Task: estimate the DFT (PBEsol) result for Ni3Co8 in #12.
Answer: energy of formation 0.00 eV/atom

Q: What does DFT (r2SCAN) give for GeS2O8 in #12?
A: The calculated widest gap near the Fermi level is 4.453 eV and the calculated gap between filled and empty levels is 4.453 eV.

Task: estimate the DFT (r2SCAN) result for the (110) ZnSc3Mg surface in #63 (9.1 Å slab).
Answer: density of states within about 0.2 eV of the Fermi level 1.071 states/eV per atom

Task: estimate the DFT (r2SCAN) result for substitutional Mg on the Cu site (MgCu) (site 2 of 2) in Al9Cu2Ag2Ni2 in #156 (substituted fraction x = 1/6).
Answer: substitution energy 1.76 eV

Experiment gives SnSrO3 (Pnma) a band gap of 4.1 eV.
Q: What does hybrid DFT (HSE06) give for SnSrO3 in #20?
A: The calculated widest gap near the Fermi level is 3.735 eV and the calculated gap between filled and empty levels is 3.735 eV.

Experiment gives undoped GeO2 (rutile, P42/mnm) a band gap of 4.68 eV (10 K, optical absorption).
Q: What does r2SCAN+rVV10 give for substitutional vanadium on the Ge site in rutile GeO2 (substituted fraction x = 1/8)?
A: The calculated widest gap near the Fermi level is 1.234 eV and the calculated gap between filled and empty levels is 1.234 eV.

Task: estimate the hybrid DFT (HSE06) result for Ga2CaSr2Ge2 in #71.
Answer: density of states within about 0.4 eV of the Fermi level 0.242 states/eV per atom

Q: What does DFT (PBEsol) give for substitutional As on the Sb site (AsSb) in Ga2SbS4 in #87 (substituted fraction x = 1/4) (remark: doubtful: the average over energy may be far from the value at the Fermi level itself, and can even change the other way)?
A: The density of states within about 0.4 eV of the Fermi level is 0.363 states/eV per atom.

Task: estimate the DFT (r2SCAN) result for In2CrSe4 in #74.
Answer: net moment 0.53 μB/atom

Task: estimate the TASK result for substitutional Al on the Si site (AlSi) (site 1 of 2) in HfSiC2 in #186 (25% Al doping).
Answer: calculated widest gap near the Fermi level 0.946 eV and calculated gap between filled and empty levels 0.000 eV

Q: What does DFT (r2SCAN) give for a neutral As-on-Te antisite (6-fold site) in a sheet of As2Te3 (35-atom cell, As-rich) (remark: doubtful: the cells may differ in a second way, such as a distortion that only some of them made, so their differences needn't come from the stated change)?
A: The defect formation energy is 0.68 eV.

Task: estimate the MACE-MPA-0 (machine-learned potential) result for a neutral Zn-on-Cd antisite (ZnCd) (site 1 of 3) in Zn3Cd3STe5 in #1 (vs. pure elements, 24 atoms/cell).
Answer: defect formation energy -0.01 eV

Q: What does DFT (r2SCAN) give for the (010) ZnTa2Ti2 surface in #69 (4.3 Å slab)?
A: The density of states within about 0.2 eV of the Fermi level is 1.393 states/eV per atom.

Q: What does DFT (r2SCAN) give for a neutral Fe-on-Sn antisite (FeSn) in SnFeRuZr in #216 (32 atoms per supercell) (remark: doubtful)?
A: The mean outward shift of the defect site's first shell of neighbours is -0.078 Å and the largest shift of a host atom is 0.079 Å.

Q: What does HSE12+SOC give for the (010) SnPb3SSe3 surface in #8 (8.5 Å slab) (remark: doubtful: it includes the strain energy of another functional's geometry)?
A: The surface energy is 0.15 J/m2.

Q: What does DFT (r2SCAN) give for substitutional Mn on the Cu site (MnCu) in ZrCuP2 in #129 (substituted fraction x = 1/8)?
A: The substitution energy is -0.25 eV.